Calculations on tetragonal Mg3SSe2(100) surface in I-4m2 (8.3 Å film) with GGA-PBEsol yield an ionization potential of 6.28 eV. With GGA-PBEsol, we obtain for beta-mercury sulfide(110) surface in F-43m (14.6 Å film) an ionization potential of 5.48 eV. Experimentally, HgS (phase not stated) has an ionisation energy of 5.9 eV (photoelectric threshold). Calculations on cubic KRbAu2(110) surface in Fm-3m (14.5 Å film) with r2SCAN+rVV10 yield an ionization potential of 3.61 eV. Calculations on the (100) surface of Ga4AlAs5 in Imm2 (4.0 Å film) with GGA-PBE yield an ionization potential of 5.25 eV. Calculations on orthorhombic ZrHf3O8(100) surface in Cmmm (10.3 Å film) with revPBE yield an ionization potential of 6.75 eV. With HSE06+D3(BJ), we obtain for wurtzite zinc selenide(11-20) surface (11.9 Å film) an ionization potential of 6.38 eV. When ZnSe (phase not stated) is measured, the ionisation energy is 6.82 eV (photothreshold). With HSE, we obtain for germanium disulfide-II(110) surface (7.9 Å film) an ionization potential of 7.36 eV. Calculations on a 2D sheet of triclinic triarsenic acid in P-1 (2 layers) with PBEsol+D3(BJ) yield an ionization potential of 7.02 eV. With GGA-PBEsol, we obtain for the (001) surface of CaMgSi in Pnma (4.1 Å film) an ionization potential of 2.67 eV. With HSE06@PBE, we obtain for a 2D sheet of monoclinic Bi2Sb2SeTe5 in Pm (1 layer) (remark: doubtful) an ionization potential of 5.43 eV. Calculations on a 2D sheet of tetradymite-type Sb2SeTe2 (2 layers) with PBE+D3(BJ) yield an ionization potential of 4.72 eV. With DFT-LDA, we obtain for the (11-20) surface of ScCu2InO4 in P-3m1 (6.4 Å film) an ionization potential of 4.84 eV. With HSE06@PBE, we obtain for trigonal MgCdS2(11-20) surface in P3m1 (6.0 Å film) an ionization potential of 6.85 eV. With HSE, we obtain for a 2D sheet of Bi4Te3Se3 an ionization potential of 6.05 eV. With vdW-DF-C09, we obtain for a 2D sheet of H2Al2SO3 (remark: doubtful) an ionization potential of 2.93 eV. Calculations on the (010) surface of SnSi3 in Fmm2 (14.4 Å film, hydrogen-capped) with GGA-PBEsol yield an ionization potential of 4.35 eV. With rSCAN, we obtain for the (001) surface of orthorhombic SrSnO3 in Pnma (11.6 Å film) an ionization potential of 6.25 eV. In the lab, SrSnO3 (Pnma) shows an ionisation energy of 7.923 eV (film, 11 nm, in situ UPS). With HSE06@PBE, we obtain for a (10-10) slab of gallium nitride (about 14 Å thick, with In for the outermost Ga) an ionization potential of 5.56 eV. With DFT-LDA, we obtain for a sheet of NaGeI3 in P21/m (2 layers) an ionization potential of 6.20 eV. Calculations on the (001) surface of Cd2P3I in C2/c (7.4 Å film) with SCAN yield an ionization potential of 4.90 eV. With HSE06@PBE, we obtain for beta-germanium nitride(0001) surface in P63/m (6.2 Å film) an ionization potential of 7.07 eV. With optB88-vdW, we obtain for tetragonal Pb4SnS3Te2(010) surface in I4mm (12.5 Å film) an ionization potential of 4.03 eV. Calculations on cubic cuprous oxide(111) surface in Pn-3m (7.2 Å film) with DFT-LDA yield an ionization potential of 5.15 eV. Experimentally, it has an ionisation energy of 5.78 eV ((111) face, 90 K, 6 eV laser photoemission). Calculations on monoclinic In2GaAlAs4(010) surface in Cm (10.5 Å film) with HSE06@PBE yield an ionization potential of 5.36 eV. With GGA-PBEsol, we obtain for a neutral Mo-on-S antisite in a sheet of MoS2 (36-atom cell) (remark: doubtful) an ionization potential of 4.76 eV. With GGA-PBEsol, we obtain for Ti replacing Hf (Ti_Hf) in a sheet of hafnium diselenide (1 in 12) an ionization potential of 5.41 eV. Calculations on orthorhombic lead sulfite(001) surface in Pnma (6.8 Å film) with DFT-LDA yield an ionization potential of 6.33 eV. With r2SCAN+rVV10, we obtain for a 2D sheet of rhombohedral BiSbI6 in R3 (3 layers) an ionization potential of 6.33 eV. With revTPSS, we obtain for S replacing Se (S_Se) (6-fold site) in a sheet of Sb4Se3Te3 (1 in 6) an ionization potential of 5.23 eV. With DFT-LDA, we obtain for orthorhombic AlInGaPSb2(110) surface in C2221 (11.5 Å film) an ionization potential of 4.58 eV. Calculations on rhombohedral Ga3Al2NP4(11-20) surface in R3m (7.5 Å film) with GGA-PBEsol yield an ionization potential of 5.62 eV. Calculations on rhombohedral CdZnTe2(11-20) surface in R3m (6.6 Å film) with DFT-LDA yield an ionization potential of 5.44 eV.